DFT results

With r2SCAN, we obtain for Mg-Ti co-doped h-BN-like GaN (16.7% Mg, 16.7% Ti of cation sites), constrained to be planar (ε_xx = ε_yy = +2% referred to the wurtzite phase's (0001) plane, one SQS realization, Ga₃₂Mg₈Ti₈N₄₈) (remark: not checked against measurements) an a of 3.300 Å and a lattice constant c of 4.685 Å. Calculations on rs-Al₀.₇₅Sc₀.₂₅N with 8.33 cation% Zn and 8.33 cation% Hf (σ = 0, single SQS configuration, Al₂₈Sc₁₂Hf₄Zn₄N₄₈) with LDA (remark: not checked against measurements) yield an a of 4.207 Å. Calculations on Si₂N₂O (disilicon dinitride oxide) (Cmc2₁) (sinoite structure, lattice parameters c < b < a) with r2SCAN yield a lattice constant a of 8.882 Å, a lattice parameter b of 5.498 Å and a lattice parameter c of 4.854 Å. In experiments on it, a = 8.872, b = 5.492, c = 4.849 Å (diffraction, on the paper's own axes).